crystal; space group; method; volume per atom [Å³ per atom]; experiment
Pa5LiS8; C2; r²SCAN; 20.3; -
Ru2Lu3Ge3; Cmcm; r²SCAN; 18.9; -
FrYbCl3; Pm-3m; r2SCAN+rVV10; 31.2; -
ScNi4Sn6; I-42m; r²SCAN; 19.0; -
SnIn2CuBa; I4mm; r²SCAN; 26.5; -
AuAgPt6B2; P6/mmm; r²SCAN; 14.7; -
TcK3O5; P3121; r²SCAN; 17.1; -
PdIrLa2Si4; Amm2; r²SCAN; 19.6; -
AgTe2F11; Ima2; r²SCAN; 17.0; -
La4PTe2Se; P2/m; r2SCAN+rVV10; 30.7; -
Ca2Y3Mg2; Cmmm; r²SCAN; 33.0; -
(NH4)2Cu3(PO3F)4; P21/c; r2SCAN+U+rVV10; 10.0; volume 10.22 Å³/atom (120 K, diffraction)
Tl2In2TeSe3; Fmm2; r2SCAN+rVV10; 29.2; -
SnBa4I4; C2/m; r2SCAN+rVV10; 48.7; -
Zn2Pt5Ge; Pbam; r²SCAN; 14.7; -
I (elemental iodine); Immm; r2SCAN+rVV10; 40.2; I (Cmce): volume 41.15 Å³/atom (100 K, diffraction)
Zn2ScSi; P4/mmm; r²SCAN; 15.7; -
Ag2BaBSe4; I-42m; r²SCAN; 23.6; -
AgMnCaP; P4/nmm; r²SCAN; 20.0; -
Am2PuO6; P-3m1; r²SCAN; 13.0; -
BaAu9Sb2; R-3m; r²SCAN; 23.4; -
La4SbSe3; Cmmm; r2SCAN+rVV10; 29.8; -
C32H22F10N2O6; P-1; r2SCAN+rVV10; 9.8; -
MnKAsCl6; P312; r2SCAN+U+rVV10; 27.4; -
TaAm2CrO6; C2/m; r2SCAN+U; 12.2; -
PdSrAs; I41md; r²SCAN; 23.4; -
Zn5Ir5Y2; Pmmm; r²SCAN; 16.6; -
Ga4Ti2Dy; I4/mmm; r²SCAN; 17.6; -
Zr4GeTe5; C2/m; r2SCAN+rVV10; 27.4; -
CdNaCsCl4; P21/m; r2SCAN+rVV10; 30.4; -
Ca3Au9Sn2; Immm; r²SCAN; 21.8; -
AlMg2NaS4; I-42m; r²SCAN; 22.7; -